Simulation summary

PBEsol predicts that intermetallic HfZr₂Ru₃ [P4/mmm] (ε_[001] = -1.5%, uniaxial) has a volume of 17 Å³ per atom. SCAN+rVV10 predicts that WO₃ (tungsten oxide) [P-42₁m] has a volume of 14 Å³ per atom. Experiment gives WO3 (P21/c) a volume of 13.22 Å³/atom (diffraction). r2SCAN predicts that CsCl-type CoSi [Pm-3m] (ε_[001] = -0.5%, uniaxial) has a volume of 11 Å³ per atom. r2SCAN predicts that CdMg₇O₈ (cadmium magnesium oxide) [P3m1] has a volume of 12 Å³ per atom. r2SCAN predicts that In₃AlN₂As₂ [C2] has a volume of 19 Å³ per atom. rMS-RPBEl predicts that In3IrAu2 [P4/mmm] has a volume of 19 Å³ per atom. PET-MAD-S 1.6 (machine-learned potential) predicts that intermetallic W₂MoAl [Ama2] has a volume of 15 Å³ per atom. r2SCAN gives Na₂TeBr₄I₂ [I4/m] a volume of 37 Å³ per atom. optPBE-vdW predicts that berndtite (SnS₂) [P-3m1] (ε_[1-100] = -2%, uniaxial) has a volume of 24 Å³ per atom. HSE06 predicts that MgGdPtGe₂ (magnesium gadolinium platinum germanide) [I-4m2] has a volume of 19 Å³ per atom. r2SCAN gives ScZrN (scandium zirconium nitride) [P-6m2] (ε_biax = -0.75% in the (11-20) plane) a volume of 16 Å³ per atom. PET-OMat-S+D3(BJ) (machine-learned potential) gives In3AlP3Sb [Pmm2] a volume of 26 Å³ per atom. mBEEF gives Cu4Sn [I4/m] (+0.8% biaxial strain in the (001) plane) a volume of 13 Å³ per atom. PBEsol predicts that intermetallic GaAl₃Bi₄ [P-4m2] has a volume of 32 Å³ per atom. r2SCAN predicts that Sc3In3ZrSe8 [R-3m] has a volume of 27 Å³ per atom. r2SCAN predicts that intermetallic TiWNiAl [F-43m] has a volume of 14 Å³ per atom. r2SCAN gives Cu₂ZnZrSe₄ (copper zinc zirconium selenide) [I-42m] a volume of 23 Å³ per atom. r²SCAN-L predicts that In₂NP [R3m] has a volume of 21 Å³ per atom. r2SCAN gives CuAlS₂ (copper aluminum sulfide) [P6₃/mmc] (ε_[11-20] = +2.4%, uniaxial) a volume of 19 Å³ per atom. When unstrained CuAlS2 (I-42d) is measured, the volume is 18.38 Å³/atom (diffraction). LDA gives GeSbTe₃ [R3m] (ε_[1-100] = -2.4%, uniaxial) a volume of 29 Å³ per atom. r2SCAN predicts that SnPbTi₂O₆ (tin lead titanium oxide) [I4mm] has a volume of 13 Å³ per atom. MACE-MPA-0 (machine-learned potential) gives ZnPb₄Se₂Te₃ [I-4m2] a volume of 41 Å³ per atom. PBEsol predicts that intermetallic WCo₃Al₂ [P4/mmm] (ε_biax = +1.5% in the (001) plane) has a volume of 12 Å³ per atom. PBEsol gives MgAl₂SeS₃ [Cm] a volume of 22 Å³ per atom. PBEsol gives intermetallic Nb₃VPt₆Zn₂ [I4mm] a volume of 15 Å³ per atom. LDA predicts that B2 TiRu [Pm-3m] has a volume of 14 Å³ per atom. As measured, it has a volume of 14.47 Å³/atom (diffraction). MACE-MPA-0 (machine-learned potential) predicts that Ga₅Al₂SbAs₆ [R3m] (ε_[11-20] = +1%, uniaxial) has a volume of 24 Å³ per atom. PBEsol gives ScIn₂AlN₄ (scandium indium aluminum nitride) [Cmmm] (external pressure of 3 GPa) a volume of 11 Å³ per atom. MACE-MPA-0 (machine-learned potential) gives Au9InSb2 [P-3m1] a volume of 20 Å³ per atom. PET-MAD-S 1.6+D3(BJ) (machine-learned potential) gives Bi₂STeCl₂ [P3m1] a volume of 30 Å³ per atom. rVV10 gives Sn₃Ge₈Pb [P3m1] (ε_biax = -1.5% in the (11-20) plane) a volume of 29 Å³ per atom. TM predicts that cubic perovskite KTaO₃ (initial space group P4mm) has a volume of 13 Å³ per atom. When it is measured, the volume is 12.69 Å³/atom (298 K, diffraction).